| formula | space group | case | method | result | expt. |
|---|---|---|---|---|---|
| KTaSe3 | Pna21 | - | r2SCAN+rVV10 | magnetic moment 0.00 μB per atom | - |
| Zn<sub>3</sub>N<sub>2</sub> | Pn-3m, #224 | - | DFT-HSE06 | magnetic moment 0.00 μB per atom | - |
| Th(PO<sub>4</sub>)F | P2<sub>1</sub>/m, #11 | - | DFT-r2SCAN | density 5.51 g/cm³; energy above competing phases 21 meV/atom; cohesive energy 6.48 eV/atom | - |
| MgB<sub>2</sub>O<sub>4</sub> | C2, #5 | - | PBE0 | theoretical least direct gap 7.70 eV; density 2.67 g/cm³ | - |
| WSBr4 | I4 | - | r2SCAN+rVV10 | formation energy -0.55 eV per atom | - |
| Mn4Al11 | P-1 | - | DFT-PBE | formation energy -0.26 eV per atom | formation enthalpy -318.1 kJ/mol |
| Gd2CSe | P63/mmc | - | DFT-PBE | volume 21.2 Å³ per atom | - |
| Bi<sub>2</sub>Cu<sub>3</sub>Te<sub>3</sub>I<sub>3</sub> | P31m, #157 | - | r2SCAN+D4 | density 6.46 g/cm³; energy above competing phases 99 meV/atom | - |
| Cs2PdI4Cl | Amm2 | - | r2SCAN+rVV10 | magnetic moment 0.00 μB per atom | - |
| BeCO3 | R3c | - | r2SCAN+rVV10 | volume 9.7 Å³ per atom | - |
| BaCaMg<sub>4</sub>Sb<sub>4</sub> | P-3m1, #164 | - | DFT-r2SCAN | density 4.15 g/cm³; energy above competing phases 3 meV/atom; cohesive energy 3.04 eV/atom | - |
| LaFe<sub>2</sub>P<sub>4</sub> | I4/mmm, #139 | - | DFT-r2SCAN | volume 16.4 Å³ per atom | - |
| Cs2CoMn2S4 | I-42d | - | DFT-r2SCAN | theoretical least direct gap 1.34 eV | - |
| HfVAl | R-3m, #166 | spin-paired calculation | DFT-r2SCAN | formation energy -0.29 eV per atom | - |
| Zr<sub>4</sub>Ru | I4/m, #87 | - | DFT-r2SCAN | volume 20.7 Å³ per atom | - |
| KBiTe2 | R-3m | - | DFT-HSE06 | theoretical band gap 1.60 eV | - |